DFT results

Task: estimate the r2SCAN+rVV10 result for an atomically thin sheet of orthorhombic Ge2SeTe (Pmc21, #26) (3 layers).
Answer: mean nearest-neighbor separation 2.626 Å and z_max − z_min of the atomic positions 14.84 Å

Q: What does DFT-PBE give for the (010) surface plane of orthorhombic NbW (Cmmm, #65) (4.5 Å film)?
A: The DOS near EF (about ±0.2 eV) is 1.176 states/eV per atom.

Task: estimate the GLLB-SC result for a sheet of BN (P-6m2) (1 layer).
Answer: harmonic average of the effective mass of holes over crystal directions 0.775 m₀

Task: estimate the DFT-PBE result for the point defect Ge_Ga in tetragonal InGaN2 (P-4m2, #115) (under -2% of biaxial strain in the (001) plane, 1 in 8).
Answer: lattice parameter along the a axis 3.312 Å, unit cell dimension c 4.967 Å, average distance from the dopant site to its 4 nearest neighbors 1.916 Å and atomic volume change ΔΩ/Ω0 0.496 %

Task: estimate the HSE06@PBE result for an atomically thin sheet of monoclinic PbSn2O3 (P21/m, #11) (2 layers).
Answer: calculated electronic band gap 2.08 eV

Q: What does DFT (LDA) give for a sheet of InGaSe2 (R3m) (2 layers)?
A: The cleaving energy is 0.23 J/m².

Q: What does DFT-PBEsol give for monoclinic In3GaAl4 (Pm, #6)?
A: The calculated electronic band gap is 0.00 eV.

Task: estimate the PET-OMat-S (machine-learned potential) result for trigonal Te.
Answer: average volume per atom 35.2 Å³ per atom
As measured, it has a volume of 33.99 Å³/atom (diffraction).

Task: estimate the DFT-PBEsol result for the (100) surface plane of tetragonal Bi2O2S (I4/mmm, #139) (7.6 Å film).
Answer: surface energy σ 0.57 J/m²

Task: estimate the EAM (force field) result for rhombohedral Co2Ni3Cu2 (R3m, #160) (remark: without LO-TO splitting).
Answer: highest-frequency Γ mode without LO–TO splitting 310 cm⁻¹

Task: estimate the HSE03 result for As substituting for S (12-fold site) in PbCl2-type ThS2 (Pnma) (1 in 16).
Answer: calculated electronic gap between occupied and empty levels 0.000 eV

Task: estimate the DFT-PBEsol result for the (10-10) surface of TiN (P63/mmc) (5.0 Å film).
Answer: vacuum work function 3.37 eV
As measured, TiN (Fm-3m) has a work function of 3.74 eV (approximate value).

Task: estimate the HSE06@PBE result for the neutral point defect V_O (next to 1 Hf and 3 Sn) in monoclinic HfSnO4 (P21/m, #11) (24-atom cell).
Answer: calculated largest energy gap near the Fermi level 2.869 eV and calculated electronic gap between occupied and empty levels 2.869 eV

Q: What does DFT-PBE give for monoclinic Pb6Te2SSe3 (Cm, #8) (remark: doubtful)?
A: The CBM effective mass is 0.20 m₀.

Task: estimate the HSE06@PBE result for an atomically thin sheet of orthorhombic Sb2Se3 (Pnma, #62) (1 layer).
Answer: calculated minimum direct band gap 1.330 eV
When bulk Sb2Se3 (orthorhombic, Pnma) is measured, the smallest direct gap is 1.17 eV (298 K).

Task: estimate the DFT-PBEsol result for the (100) surface plane of perovskite BaZrS3 (Pnma, #62) (7.1 Å film).
Answer: ionisation energy 6.03 eV